Simulation summary

PBEsol predicts that Mg6P3As [R-3m] has a calculated density of 2.382 g/cc, a mean distance to the closest neighbouring atom of 2.593 angstrom, a lattice constant a of 8.585 angstrom and a mean distance d_avg of the 8 nearest atoms from the Mg site of 2.812 angstrom.

optB86b-vdW+U gives a sheet of VOBr (+1% biaxial strain in its plane) a magnetic moment of 0.67 μB per atom.

PET-OMat-S (machine-learned potential) gives orthorhombic MnO2Zn [#26] (biaxially strained by -1% in the (001) plane) a ΔE vs. the undeformed cell of 1.300 meV atom⁻¹ and an average in-plane normal stress (+ tensile, − compressive) of -1.584 GPa.

PBEsol predicts that TaVC2 [P4/mmm] (on the lattice of TaNbC2) has a bulk elastic modulus of 220 GPa.

MACE-MPA-0 (machine-learned potential) predicts that rhombohedral Ga4InP4Sb [#160] has a mean atomic volume of 23.7 Å^3/atom.

PBEsol predicts that orthorhombic La2O7Ti2 [#36] (-2.4% uniaxial deformation along [010]) has a longest O–neighbour distance in the first coordination sphere of 1.986 angstrom and an average lateral strain of 0.464 %.

PBEsol predicts that orthorhombic Si4TiW [#38] has a density of electronic states g(E) within roughly 0.2 eV on either side of the Fermi level of 0.534 states/eV per atom.

PET-OMat-S (machine-learned potential) predicts that wurtzite AsGa [#186] has a mean atomic volume of 23.8 Å^3/atom. Experimentally, AsGa (F-43m) has a volume of 22.59 Å³/atom (diffraction).

PBEsol gives orthorhombic GaIn3P4 [#38] (Amm2-type ordering) a lattice constant a of 4.075 angstrom, a b-axis lattice constant of 8.161 angstrom, a lattice parameter c of 11.56 angstrom, a calculated density of 4.649 g/cc and a mean distance to the closest neighbouring atom of 2.453 angstrom.

r²SCAN predicts that cubic Hf3NbO8 [#221] (under 4.5 GPa) (remark: doubtful: the average over energy may be far from the value at the Fermi level itself, and can even change the other way) has a density of electronic states g(E) within roughly 0.4 eV on either side of the Fermi level of 0.330 states/eV per atom.

PBE gives a 2D form of GeMgO4Sn2 (uniaxially strained by +1.6% along a shortest lattice vector) a calculated band gap E_g of 2.44 eV.

LDA predicts that CrC [Fm-3m] (remark: without LO-TO splitting) has a highest phonon wavenumber at q = 0 (without LO–TO splitting) of 491 cm^-1.